Simulation summary

Measurements on unstrained SiO2 (P63/mmc) find a volume of 15.23 Å³/atom (diffraction).
Q: What does non-SCC DFTB (tight binding) give for β-tridymite SiO2 in P63/mmc (-1.2% biaxial strain in the (0001) plane)?
A: The volume is 16 Å3/atom.

Q: What does PET-OMat-S (machine-learned potential) give for CaCu5-type LaCu<sub>5</sub>?
A: The volume is 16 Å3/atom.